First-principles data

Q: What does GGA-PBEsol give for the rhombohedral elemental bismuth(0001) surface (11.6 Å slab) (remark: doubtful)?
A: The work function φ is 4.26 eV.
As measured, Bi (R-3m) has a work function of 4.22 eV (relatively uncertain, photoemission).

Task: estimate the GGA-PBEsol result for a 2D sheet of ordered CrBr0.5Cl2.5 (remark: doubtful).
Answer: EA 4.67 eV

Task: estimate the GGA-PBEsol result for the point defect Na_Ca in caesium calcium hydride [R-3m, no. 166] (ε_biaxial = -1%, strain plane (111) in the ordered-cell basis, doping level 1/7).
Answer: calculated largest spacing between adjacent energy levels near the Fermi level 2.608 eV and calculated energy gap between occupied and unoccupied states 0.000 eV

Q: What does GGA-PBE give for the neutral point defect O_i in cuprite red copper oxide (simulation box of 24 atoms)?
A: The maximum host-atom displacement is 0.384 angstrom.

Q: What does PET-OMAD-S (machine-learned potential) give for ScInGaN3 [P21/m]?
A: The arithmetic mean of the Voigt and Reuss shear moduli is 101.1 GPa, the VRH Young's modulus is 258.8 GPa, the ν_VRH is 0.280, the polycrystalline longitudinal sound velocity is 6.979 km/s, the transverse sound velocity v_t of the polycrystalline aggregate is 3.857 km/s and the Debye temperature from elastic wave velocities is 574.3 K.

Task: estimate the MACE-MPA-0 (machine-learned potential) result for Cd2Bi2S4IBr [Cm, no. 8].
Answer: bulk modulus 24 GPa

Q: What does r²SCAN give for the point defect Ge_As (next to 1 Al and 3 Ga) in Ga2AlSbAs2 [Cm, no. 8] (12.5% Ge-doped)?
A: The unit cell dimension a is 13.70 angstrom, the b lattice parameter is 4.102 angstrom, the c-axis length is 5.846 angstrom, the mean distance between the dopant and its 4 nearest neighbours is 2.439 angstrom and the relative change in volume per atom is 0.068 %.

Q: What does GGA-PBE give for the BaPbSSe(11-20) surface [R3m, no. 160] (6.8 Å slab)?
A: The E_surf is 0.52 J/m2.

Task: estimate the GGA-PBE result for the B2 IrAl(110) surface (10.6 Å slab) (remark: doubtful: it includes the strain energy of another functional's geometry).
Answer: E_surf 1.95 J/m2

Q: What does PET-MAD-S 1.6 (machine-learned potential) give for ordered In0.5Ga0.5P [Cm, no. 8]?
A: The bulk modulus is 71 GPa.

Task: estimate the GGA-PBEsol result for the (11-20) surface of Li2TaNbO6 [R-3] (10.4 Å film) (remark: doubtful: the cells may differ in a second way, such as a distortion that only some of them made, so their differences needn't come from the stated change).
Answer: calculated smallest valence-to-conduction band gap at the same k-point 2.995 eV

Q: What does GGA-PBE give for the point defect Cr_Fe in B2 CoFe (site fraction 1/16)?
A: The spin polarisation of the electronic states near the Fermi level is -35.85 %, the net spin magnetisation per cell is 72.46 μ_B and the maximum local spin moment is 2.839 μ_B.

Q: What does r²SCAN give for Rb4F2BrCl [P4/m, no. 83]?
A: The calculated bandgap energy is 4.49 eV.

Task: estimate the GGA-PBEsol result for Ta substituting for W in tetragonal WO3 [P4/ncc] (1 in 8) (remark: doubtful).
Answer: substitutional energy -0.50 eV

Q: What does GGA-PBEsol give for the ZrCuSi2(100) surface [P4/nmm, no. 129] (3.7 Å slab)?
A: The avg. NN distance r_NN is 2.368 angstrom, the slab thickness d between the centres of the outermost atoms is 2.825 angstrom and the shortest interatomic distance is 2.226 angstrom.

Task: estimate the GGA-PBE result for ZrWAlC [P-6m2, no. 187].
Answer: DOS within ~0.4 eV of E_F 0.518 states/eV per atom

Task: estimate the PET-OMat-S (machine-learned potential) result for Zn substituting for Ga in InGaAl2O6 [R3] (1 in 4).
Answer: substitutional energy 2.10 eV

Q: What does LDA give for the (11-20) surface of SrMg2CO [P3m1] (7.5 Å film) (remark: doubtful: it includes the strain energy of another functional's geometry)?
A: The E_surf is 0.93 J/m2.

Q: What does PBE0@PBE give for the ordered Ca2Si0.5Ge0.5(101) surface [P4/mmm, no. 123] (16.4 Å slab)?
A: The calculated bandgap energy is 1.74 eV.

Q: What does GGA-PBE give for LiSbSeS [Pm, no. 6]?
A: The E_f is -0.63 eV/atom.

Q: What does MACE-MPA-0 (machine-learned potential) give for the neutral point defect V_In in InCu3O2 [R-3m, no. 166] (relative to the pure elements, supercell of 24 atoms)?
A: The formation enthalpy is 0.38 eV.

Q: What does GGA-PBEsol give for the WTi3C4(11-20) surface [R-3m, no. 166] (4.6 Å slab)?
A: The E_surf is 3.77 J/m2.

Q: What does GGA-PBEsol give for the GeSi5(11-20) surface [P3m1, no. 156] (7.8-Å-thick slab passivated with hydrogen)?
A: The ionization potential (IP) is 4.67 eV.

Task: estimate the rev-vdW-DF2 result for a sheet of MnGeCl6 [R3] (1 layer).
Answer: net spin moment 0.62 μB per atom

Q: What does r²SCAN give for the point defect Si_N (site 3 of 4) in ordered In0.75Al0.25N [Cm, no. 8] (site fraction 1/16) (remark: doubtful)?
A: The net spin magnetisation per cell is 0.344 μ_B and the maximum local spin moment is 0.071 μ_B.

Task: estimate the PBE+D3(BJ) result for BiSb3Se2Te4 [P1, no. 1].
Answer: unit cell dimension a 4.214 angstrom, b lattice parameter 7.311 angstrom and c-axis length 10.11 angstrom

Task: estimate the GGA-PBEsol result for BiPTa2O4Se4 [Cm].
Answer: E_f -1.31 eV/atom

Q: What does r²SCAN give for the (11-20) facet of nickeline (nickel monoarsenide) (7.2 Å slab)?
A: The work function φ is 5.07 eV.

Q: What does MACE-MPA-0 (machine-learned potential) give for the neutral point defect Te_Sc in a sheet of ScGeSbTe4 (relative to the pure elements, supercell of 28 atoms)?
A: The formation enthalpy is 2.46 eV.

Task: estimate the LDA result for the point defect As_C in Ge5C [P-62m, no. 189] (16.7% As-doped) (remark: doubtful).
Answer: DOS within ~0.4 eV of E_F 0.125 states/eV per atom

Task: estimate the GGA-PBE result for the (11-20) surface of Mg4CdS5 [R3m] (8.1 Å film).
Answer: ionization potential (IP) 6.24 eV

Q: What does r²SCAN give for the (110) facet of metacinnabar (mercury(II) sulfide) (10.4 Å slab)?
A: The calculated smallest valence-to-conduction band gap at the same k-point is 0.759 eV.
In experiments on HgS (F-43m), the optical gap is 0.54 eV (film, absorption edge from transmission and reflection).